DFT results

[r2SCAN+rVV10] Sr2ThC6 (space group No. 2): heat of formation = -0.19 eV atom⁻¹
[r2SCAN+D4] YBiO2Cl2 (space group No. 74): heat of formation = -2.48 eV atom⁻¹
[r2SCAN+rVV10] LuAlO3 (space group No. 194): heat of formation = -3.59 eV atom⁻¹
[r²SCAN] Sr3B2N4 (space group No. 221): heat of formation = -1.28 eV atom⁻¹
[r²SCAN] hexagonal YGaO3 (space group No. 185): heat of formation = -2.99 eV atom⁻¹
[r²SCAN] LaBi2SbO6 (space group No. 13): heat of formation = -1.95 eV atom⁻¹
[HSE06+D3] MgSnI4 (space group C2/m): heat of formation = -0.85 eV atom⁻¹
[r2SCAN+rVV10] PtBiSb (space group No. 198): heat of formation = -0.39 eV atom⁻¹
[r²SCAN] L12 ScPd3 (space group Pm-3m): heat of formation = -0.87 eV atom⁻¹
[r2SCAN+rVV10] SnSi2O6 (space group C2/c): heat of formation = -2.64 eV atom⁻¹
[r2SCAN+rVV10] spinel CdIn2O4: heat of formation = -1.75 eV atom⁻¹
[r2SCAN+rVV10] CsCl-type CaPd (space group Pm-3m): heat of formation = -0.64 eV atom⁻¹
[r2SCAN+rVV10] SnGeSeS (space group No. 11): heat of formation = -0.36 eV atom⁻¹
[r2SCAN+rVV10] TlAlI4 (space group No. 11): heat of formation = -0.74 eV atom⁻¹
[r²SCAN] Be (space group No. 229): heat of formation = 0.10 eV atom⁻¹
[r²SCAN] L12 YPt3 (space group No. 221): heat of formation = -1.06 eV atom⁻¹; vs experiment: formation enthalpy -348 kJ/mol (give or take 0.021, by direct synthesis calorimetry)